Calculated properties

3R-tungsten disulfide (space group R3m, #160) by rev-vdW-DF2 -> lattice constant a 3.174 Å, lattice constant c 18.54 Å, density 7.638 g/cm³, mean distance to the nearest neighbour 2.417 Å, shortest distance from S to its first shell of neighbours 2.417 Å, longest distance from S to its first shell of neighbours 2.418 Å [expt.: a = 3.16, c = 18.45 Å (3R), density = 7.73 g/cm³ (3R)]
ScCo2B2 (space group Fddd) by DFT-r2SCAN -> formation energy -0.45 eV per atom
rutile germania by DFT-PBEsol -> volume 9.4 Å³ per atom [expt.: volume = 9.26 Å³/atom (diffraction)]
ThSi2-type barium digermanide (space group I4₁/amd, #141) by PET-MAD-S 1.6 (machine-learned potential) -> formation energy -0.59 eV per atom
Al₄PAsSb₂ (space group Pmm2, #25) by DFT-PBEsol -> longitudinal speed of sound in a polycrystal 5.403 km/s, transverse speed of sound in a polycrystal 2.996 km/s, elastic Debye temperature 338.7 K
intermetallic HfAgSn (space group P6₃mc, #186) by r2SCAN+SOC -> density of states within about 0.2 eV of the Fermi level 0.292 states/eV per atom
Ta2Sn (space group I4/mmm) by DFT (LDA) -> density of states within about 0.2 eV of the Fermi level 0.452 states/eV per atom, mean Fermi velocity 5.080 10⁵ m/s
iron carbodiimide (space group R3̄m, #166) by r2SCAN+rVV10 -> largest spin moment on one atom 3.483 μB
In2GaAl2N5 (space group R3m), -1% uniaxial strain along [1-100] by DFT-r2SCAN -> energy relative to the unstrained cell 0.899 meV/atom, uniaxial stress, positive in tension -2.268 GPa
magnesium tantalate (space group C2/m, #12) by DFT-HSE06 -> formation energy -2.89 eV per atom
intermetallic Zr₅Ru₃ (space group P4/mmm, #123) by DFT-r2SCAN -> volume 18.6 Å³ per atom
NaMgAu2In2 (space group P-3m1) by r2SCAN+SOC -> formation energy -0.39 eV per atom